formula	space group	system	functional	result	measured
monoclinic Sn₂Ni₃Ag₂	Cm	-3% biaxial strain in the (010) plane	PBEsol	lattice constant a 11.59 Å; b 4.156 Å; lattice parameter c 4.998 Å; density ρ 9.429 g/cc; average nearest-neighbor distance ⟨d_NN⟩ 2.466 Å; shortest Ag nearest-neighbour distance 2.558 Å	-
rhombohedral Nb₂AgLiO₆	R3	+1.2% biaxial strain in the (0001) plane	PBE	lattice constant a 5.415 Å; lattice parameter c 15.23 Å; density ρ 5.109 g/cc; average nearest-neighbor distance ⟨d_NN⟩ 1.986 Å; shortest O nearest-neighbour distance 1.904 Å; d_max from O to its first coordination shell 1.912 Å	-
hexagonal Sn₆SiO₈	P6₃mc	-1.6% biaxial strain in the (0001) plane	PBEsol	lattice constant a 7.146 Å; lattice parameter c 11.89 Å; density ρ 5.486 g/cc; average nearest-neighbor distance ⟨d_NN⟩ 1.939 Å; shortest Sn nearest-neighbour distance 2.069 Å; d_max from Sn to its first coordination shell 2.097 Å	unstrained Sn6SiO8 (P63mc): a = 7.374, c = 11.96 Å (diffraction)
orthorhombic NiZrSi₂	Pmc2₁	+1.5% biaxial strain in the (100) plane	r2SCAN	lattice constant a 2.907 Å; b 6.916 Å; lattice parameter c 6.054 Å; density ρ 5.623 g/cc; average nearest-neighbor distance ⟨d_NN⟩ 2.462 Å; shortest Zr nearest-neighbour distance 2.762 Å	-
tetragonal Bi₂SnSr	I4/mmm	-1.6% uniaxial strain along [110]	PBEsol	lattice constant a 4.794 Å; lattice parameter c 20.92 Å; density ρ 8.629 g/cc; average nearest-neighbor distance ⟨d_NN⟩ 3.364 Å; shortest Bi nearest-neighbour distance 3.362 Å; d_max from Bi to its first coordination shell 3.628 Å	-
8H-zinc(II) sulfide	P6₃mc	-4.5% biaxial strain in the (0001) plane	PBEsol	lattice constant a 3.617 Å; lattice parameter c 25.53 Å; density ρ 4.474 g/cc; average nearest-neighbor distance ⟨d_NN⟩ 2.273 Å; shortest S nearest-neighbour distance 2.272 Å; d_max from S to its first coordination shell 2.297 Å	unstrained ZnS (8H, P63mc): a = 3.82, c = 24.96 Å; unstrained ZnS (phase not stated): density = 4.06 g/cm³ (298 K)
monoclinic PdTiZr₂Si₄	Pm	-	r2SCAN	lattice constant a 5.036 Å; b 3.704 Å; lattice parameter c 7.209 Å; density ρ 5.546 g/cc; average nearest-neighbor distance ⟨d_NN⟩ 2.508 Å; conventional unit cell angle β 90.27 °	-
tetragonal Sr₅Si₃	I4/mcm	-	PBE	lattice constant a 8.069 Å; lattice parameter c 15.89 Å; density ρ 3.354 g/cc; average nearest-neighbor distance ⟨d_NN⟩ 3.093 Å	a = 8.089, c = 15.733 Å (298 K, diffraction)
rhombohedral Al₂BiLuO₆	R3	-	PBE	lattice constant a 5.342 Å; lattice parameter c 13.20 Å; density ρ 8.153 g/cc; average nearest-neighbor distance ⟨d_NN⟩ 1.986 Å; shortest Al nearest-neighbour distance 1.890 Å; d_max from Al to its first coordination shell 1.984 Å	-
AlTiGeN	P-6m2	at 1.5 GPa	rev-vdW-DF2	lattice constant a 3.067 Å; lattice parameter c 15.60 Å; density ρ 4.220 g/cc; average nearest-neighbor distance ⟨d_NN⟩ 2.353 Å; shortest Ti nearest-neighbour distance 1.911 Å; d_max from Ti to its first coordination shell 1.911 Å	-
tetragonal SnTiPb₂O₆	P4/mmm	-	PBE	lattice constant a 5.706 Å; lattice parameter c 4.059 Å; density ρ 8.506 g/cc; average nearest-neighbor distance ⟨d_NN⟩ 2.164 Å	-
trigonal ZnHgCdS₃	P3m1	-	PBEsol	lattice constant a 4.006 Å; lattice parameter c 9.947 Å; density ρ 5.699 g/cc; average nearest-neighbor distance ⟨d_NN⟩ 2.424 Å; shortest Cd nearest-neighbour distance 2.494 Å; d_max from Cd to its first coordination shell 2.497 Å	-